First-principles data

- LaBiS3 (space group Pnma, No. 62): r2SCAN+rVV10 net magnetic moment μ 0.00 Bohr magnetons per atom
- (10-2)-oriented RbZn4(BO3)3 surface (space group P2/c, No. 13): r²SCAN E_surf 0.64 J/m²
- Ba16MgMn7I48 (space group P-1): r2SCAN+U+rVV10 compression modulus 21 GPa
- K2ZnTe2 (space group Ibam, No. 72): HSE calculated smallest direct gap 3.00 eV, calculated band gap with SOC 2.66 eV; vs experiment: band gap = 3.0 eV (powder, optical)
- CoHF3 (space group P2_1/c, No. 14): r2SCAN+U crystallographic density D_x 3.66 g/cc, decomposition energy (negative if stable) 32 meV per atom
- breyite (CaSiO3) (space group P-1): GW (G₀W₀@r2SCAN) calculated VBM–CBM gap 7.98 eV
- BaRu2O6 (space group P-31m): HSE net magnetic moment μ 0.00 Bohr magnetons per atom
- CaFeSi (space group P4/nmm, No. 129): r²SCAN largest local moment 2.56 Bohr magnetons, spontaneous magnetization 0.00 T, unsigned degree of spin polarisation at E_F 0.00 %, magnetic energy difference ΔE = E_other − E_FM (lowest-energy other order) -152 meV per magnetic atom
- Ag3SbS4 (space group I-42m), (001) surface: r²SCAN E_surf 0.25 J/m²
- (001)-oriented Rb2Nb3Cl9 surface (space group C2/m, No. 12): r²SCAN E_surf 0.08 J/m²
- ScHf2N3 (space group Immm), (010) surface: r²SCAN E_ad (intact H2, r2SCAN) -0.10 eV
- Ti4CO (space group R-3m): r²SCAN compression modulus 154 GPa